DFT results

According to DFT (PBEsol), Nb₃Al₂C (space group P4₁32) has a magnetization M of 0.00 μ_B/atom. According to hybrid DFT (HSE06), In₇NbSe₂₀ (space group P1) has a theoretical E_g of 1.27 eV. According to HSE06 with spin-orbit coupling where it matters, at 300 K, Ga₄Al₂O₉ (space group P3̄c1) has an electron density-of-states effective mass (HSE06) of 0.31 m_e. According to r²SCAN+rVV10, the (100) surface plane of Zr₅Ge₂Te₂ (space group Cmce) has a work function φ of 3.88 eV. At the r²SCAN+rVV10 level, the (110) surface of Zn2GeSiAs4 (space group I-4) shows a γ_surf of 0.89 J/m^2. At the r²SCAN+rVV10 level, the (210) surface plane of rocksalt hafnium nitride shows a work function φ of 2.94 eV. Experiment gives HfN (Fm-3m) a work function of 3.7 eV. At the r²SCAN+rVV10 level, CrAs (space group Pnma) (no spin) shows a mean atomic volume of 13.8 Å³ per atom. Experiment gives CrAs (Pnma) a volume of 15.57 Å³/atom (diffraction). At the r²SCAN+rVV10 level, SrAs₂O₄ (space group C2/m) shows an enthalpy of formation of -1.95 eV/atom. At the DFT (r2SCAN) level, BiSc₄Se₃ (space group Pmmm) shows a magnetization M of 0.00 μ_B/atom. According to DFT (r2SCAN), Hf₅Au₃ (space group P4/mmm) has a D_calc of 15.35 g/cm3, a decomposition energy ΔE_d (compound minus competing phases) of 47 meV/atom, an atomization energy per atom of 5.70 eV/atom and a total density of states (TDOS) at E_F of 0.62 per eV per atom. At the PET-MAD level, the (001) surface plane of Ba₂CoO₄ (space group Pnma) shows an E_ads(H₂, molecular) (MLIP energies and geometries) of -0.11 eV. At the r²SCAN+U level, the (101̄) surface plane of CuMg₂V₂O₈ (space group P2₁/c) shows a γ_surf of 0.94 J/m^2. At the the study of a defect (r²SCAN, against HSE06's band edges) level, Sn(P) in In₃GaP₄ (space group P4̄3m) shows a defect formation energy E_f (E_F at midgap, most favorable chemical potentials) of 1.29 eV. According to DFT (r2SCAN), Ba₄Sb₂O₉ (space group P6₃/m) has a mean atomic volume of 17.7 Å³ per atom. According to band alignment in G0W0 (on r²SCAN's bands), the (201̄) surface plane of Pb₂WO₅ (space group C2/m) has a G0W0 ionization potential of 7.72 eV and an electron affinity from one-shot GW of 3.18 eV. According to r²SCAN+U+rVV10, NiPt₃O₆ (space group Cmmm) has a magnetization M of 0.00 μ_B/atom. According to DFT (r2SCAN), the (001) surface plane of β-barium orthotitanate has a γ_surf of 0.68 J/m^2. At the r²SCAN+rVV10 level, the (120) surface plane of BaCdGeTe₄ (space group Ama2) (remark: perhaps lowered by a distortion) shows a γ_surf of 0.46 J/m^2. At the RPBE level, the (103) surface plane of LuNi₂Ge₂ (space group I4/mmm) shows a *OH adsorption energy ΔE from RPBE of -0.66 eV, a RPBE-calculated chlorine adsorption energy ΔE_Cl* of -1.21 eV and a relative adsorption energy E_ad(Cl) − E_ad(OH) at the RPBE level of -0.546 eV. At the DFT (r2SCAN) level, Mn₇GaN₂ (space group P4/mmm) shows a D_calc of 6.43 g/cm3, a decomposition energy ΔE_d (compound minus competing phases) of 3 meV/atom, an atomization energy per atom of 3.86 eV/atom and a total density of states (TDOS) at E_F of 0.45 per eV per atom. According to DFT (r2SCAN), Sr₃Ga₂P₄ (space group C2/c) has a D_calc of 3.89 g/cm3, a decomposition energy ΔE_d (compound minus competing phases) of -13 meV/atom and an atomization energy per atom of 3.79 eV/atom. In experiments on Sr3Ga2P4 (C2/c), the density is 3.931 g/cm³ (monoclinic, single crystal, 200 K, X-ray density). At the DFT (r2SCAN) level, Ca₄Co₃O₁₀ (space group P2₁/c) (remark: the magnetic order is undecided) shows a maximum magnetic moment on an individual atom of 0.78 Bohr magnetons, a μ_0M of 0.18 T and an energy advantage of parallel spin alignment over the best alternative arrangement of -1 meV per magnetic atom. According to DFT (r2SCAN), LaRh2Ge2 (space group I4/mmm) has an incompressibility of 125 GPa. At the PET-MAD, on structures that it relaxed and DFT didn't level, the (10-12) surface of ZrTa2C3 (space group P-3m1) (remark: on (10−12), O next to Zr, H to C) shows a co-adsorption energy of neighbouring H₂O fragments from a machine-learning interatomic potential at its own optimised geometries of -1.24 eV. At the DFT (r2SCAN) level, the (100) surface plane of zircon thorium germanate (atoms: as cut, against: GaAs) shows an ionisation potential from a semi-local functional of 7.90 eV and a depth of the conduction band minimum below the vacuum level in semilocal DFT of 3.17 eV. At the HSE06+D3 level, Cs3Ag2F6 (space group C2/c) (remark: the magnetic order is undecided) shows a maximum magnetic moment on an individual atom of 0.60 Bohr magnetons, a μ_0M of 0.05 T and an energy advantage of parallel spin alignment over the best alternative arrangement of 0.0 meV per magnetic atom. At the DFT (r2SCAN) level, CrNi₃₁ (space group I4/mmm) shows a D_calc of 9.16 g/cm3, a decomposition energy ΔE_d (compound minus competing phases) of 12 meV/atom, an atomization energy per atom of 4.60 eV/atom and a total density of states (TDOS) at E_F of 1.23 per eV per atom. At the hybrid DFT (HSE06) level, GeSiTe₃ (space group P1̄) shows a theoretical smallest direct band-gap energy E_g,dir of 1.82 eV and a theoretical fundamental gap including spin–orbit effects of 1.73 eV. At the hybrid DFT (HSE06) level, Zr₃TiO₈ (space group P1̄) shows a theoretical smallest direct band-gap energy E_g,dir of 4.87 eV, a theoretical fundamental gap including spin–orbit effects of 4.82 eV, a D_calc of 5.50 g/cm3 and a decomposition energy ΔE_d (compound minus competing phases) of 37 meV/atom. According to r²SCAN+rVV10, the (102) surface plane of MgSnBi₂ (space group I4̄2d) has a γ_surf of 0.51 J/m^2. At the DFT (r2SCAN) level, LiIrGa2 (space group Fm-3m) shows a magnetization M of 0.00 μ_B/atom. At the r²SCAN with the RPA's correction level, Zr₂Au (space group I4/mmm) shows a mean formation energy of a set of vacancies (RPA-corrected) of 2.47 eV.